Computed values

DFT (LDA) gives tetragonal LaYGa2O6 (I-42m, no. 121) a calculated minimum vertical band gap of 3.661 eV. PBE0 gives In8SeSTe6 (Cmm2) (+3% uniaxial strain along [001]) a calculated minimum vertical band gap of 1.221 eV. DFT-r2SCAN predicts that RbBF4 (Cmcm) has a calculated minimum vertical band gap of 8.472 eV. HSE06@PBE gives ZnPdO2 (Pmna) a calculated minimum vertical band gap of 2.831 eV. As measured, unstrained CdS (P63mc) has a band gap of 2.5 eV. DFT (LDA) predicts that wurtzite CdS (P63mc) (+3% biaxial strain in the (0001) plane) has a calculated minimum vertical band gap of 1.107 eV. Experiment gives Ba2In2O5 (Ima2) an optical gap of 2.94 eV (at an unstated temperature, by diffuse reflectance spectroscopy, on a polycrystal). HSE06@PBE gives brownmillerite Ba2In2O5 a calculated minimum vertical band gap of 2.253 eV. PW91 gives tetragonal Rb4KNaAu2O2 (P4/mmm, no. 123) (biaxially strained by -1.5% in the (001) plane) a calculated minimum vertical band gap of 0.413 eV. GW (G0W0@PBE) predicts that SrAlSnH (P3m1) has a calculated minimum vertical band gap of 1.602 eV. When SnO2 (P42/mnm) is measured, the band gap is 3.7 eV (rutile). DFT-r2SCAN gives rutile SnO2 a calculated minimum vertical band gap of 1.685 eV. DFT-HSE06 predicts that orthorhombic BiSc2N3 (Immm, no. 71) has a calculated minimum vertical band gap of 1.671 eV. DFT-HSE06 gives trigonal Cd2STe (P3m1, no. 156) a calculated minimum vertical band gap of 0.956 eV. Experimentally, unstrained TiO2 (anatase, I41/amd) has a smallest direct gap of 3.98 eV (experiment quoted from earlier work). GW (G0W0@PBE) predicts that TiO2 (Fd-3m) (+2.25% biaxial strain in the (001) plane, other dimensions held) has a calculated minimum vertical band gap of 5.373 eV.